Simulation summary

Formula  Symmetry  Case  expt.  Functional  Remark  Ionization energy [eV]
BSe  R3m  ultrathin sheet, 4L  -  TASK  -  5.22
(11-20)-oriented BaZnGe surface  P6_3/mmc  thickness t = 4.4 Å  -  HSE06  doubtful: this k-mesh is coarse for a metal  2.90
HgGaTeI  -  Cd substituting for Ga in a sheet, 1 out of 9  -  HSE06  doubtful  5.75
(11-20)-oriented SrCuBi surface  P-6m2  thickness t = 13.6 Å  -  HSE06  -  3.52
(11-20)-oriented Mg2Cd3STe4 surface  R3m  thickness t = 4.5 Å  -  HSE06  -  6.19
(110)-oriented CuSbTe surface  Pnma  thickness t = 8.2 Å  -  HSE06  -  5.21
Cd4SSe2Te  I-42m  (100) surface, 15.3 Å film  -  HISS  doubtful: the cell's symmetry or starting geometry may have kept it from a lower structure  5.18
SrTiN2  P4/nmm  (100) surface, 17.3 Å film  -  vdW-DF3-opt2  -  3.76
(010)-oriented InAl3P4 surface  Cm  thickness t = 5.9 Å  -  LDA  -  5.85
(11-20)-oriented CsRbHCl surface  R3m  thickness t = 9.1 Å  -  LDA  -  3.83
InAl4PSb4  I-4  (100) surface, 14.4 Å film  -  HSE12  -  5.44
MgCdO2  Pmmn  (010) surface, 9.0 Å film  -  HISS  -  6.16
(11-20)-oriented InAl4P4As surface  R3m  thickness t = 4.0 Å  -  HSE06  -  6.36
(110)-oriented SrGeF6 surface  Fm-3m  thickness t = 8.9 Å  -  r²SCAN+SOC  -  8.12
(11-20)-oriented BaThSb2 surface  R-3m  thickness t = 9.2 Å  -  r²SCAN+SOC  -  3.73
Sn4PtS5Se5  Cm  sheet, 2 layers  -  rev-vdW-DF2  doubtful  6.11
(11-20)-oriented CsIF6 surface  R-3  thickness t = 8.1 Å  -  HLE16  -  10.07
(100)-oriented Ba2OHI surface  C2/m  thickness t = 12.2 Å  -  LDA  -  4.85
stetindite (CeSiO4)  -  (110)-oriented surface, thickness t = 9.9 Å  -  r2SCAN  -  7.66
(110)-oriented Cd2OS surface  Cmc2_1  thickness t = 10.5 Å  -  AM05  doubtful: the cells may differ in a second way, such as a distortion that only some of them made, so their differences needn't come from the stated change  5.48
Zr2S3Se  C2/m  ultrathin sheet, 2L  ZrS1.5Se0.5 (alloy, P-3m1): ionisation energy 6.74 eV ((001) face, photoemission threshold)  rVV10  -  6.19
(11-20)-oriented Ca2Zn2SiGe surface  P-6m2  thickness t = 4.2 Å  -  MGGAC  -  3.46
CdGaAsS  R3m  (11-20) surface, 16.2 Å film  -  PBEsol  -  5.34
(110)-oriented Mn2Sn3O8 surface  C2/m  thickness t = 10.5 Å  -  WC  -  5.46